{"compound": "Y6RuRh5", "space_group": "Cmmm", "method": "r²SCAN", "mean atoms-in-molecules (AIM) basin volume for Y [Å³]": 14.5, "mean atoms-in-molecules (AIM) basin volume for Ru [Å³]": 25.4, "mean atoms-in-molecules (AIM) basin volume for Rh [Å³]": 25.2}
{"compound": "CsNiRhBr6", "space_group": "P312, no. 149", "method": "r²SCAN+U+rVV10", "electron band mass [m_0]": 6.90}
{"compound": "CsKI2", "space_group": "R-3m, no. 166", "method": "r²SCAN+rVV10", "effective mass of holes in the a–b plane [m_0]": 2.5, "effective hole mass along the crystallographic c axis [m_0]": 2.6}
{"compound": "Al3O4F", "space_group": "Cc, no. 9", "method": "r²SCAN", "band-gap shift per unit pressure [meV/GPa]": 51.6, "calculated volumetric deformation potential of the energy gap [eV]": -10.5, "calculated dE_g^dir/d ln V [eV]": -10.5, "incompressibility K [GPa]": 203}
{"compound": "Ba2MnScS5", "space_group": "Cmc21", "method": "r²SCAN+rVV10", "calculated band gap [eV]": 0.31}
{"compound": "Fe3P", "space_group": "I-4, no. 82", "experiment": "bulk modulus 162.1 GPa (single crystal, 300 K, single-crystal XRD in a diamond anvil cell with neon)", "method": "r²SCAN", "bulk elastic modulus [GPa]": 179}
{"compound": "ScAl8", "space_group": "I4/mmm", "method": "r²SCAN", "atomic volume [Å³ per atom]": 16.7}
{"compound": "RbAmO2", "space_group": "R-3m, no. 166", "method": "r²SCAN", "modulus of the oxygen nuclear quadrupole coupling e²Qq/h [MHz]": 0.743, "O NQR frequency ν_NQR (highest line) [MHz]": 0.223}
{"compound": "HoOsB2", "space_group": "Pnma, no. 62", "method": "r²SCAN", "bulk elastic modulus [GPa]": 222}
{"compound": "Ca6MgZn", "space_group": "I4/mmm", "method": "r²SCAN", "bulk elastic modulus [GPa]": 22}
{"compound": "MoCr4", "space_group": "I4/m, no. 87", "method": "r²SCAN", "shortest Cr–Cr distance [Å]": 2.59, "minimum molybdenum–chromium bond distance d_min [Å]": 2.59}
{"compound": "Mg2Ni2Ga", "space_group": "Immm, no. 71", "method": "r²SCAN", "intraband plasma frequency [eV]": 5.97, "Fermi-surface rms average of vF [×10⁵ m/s]": 6.88, "ρ0λ product [×10⁻¹⁶ Ω m²]": 10.0, "min. plasma freq. [eV]": 4.59, "plasma frequency along the direction where it is highest [eV]": 7.55, "product of bulk resistivity and mean free path (ρ0λ) along the optimal axis [×10⁻¹⁶ Ω m²]": 6.68}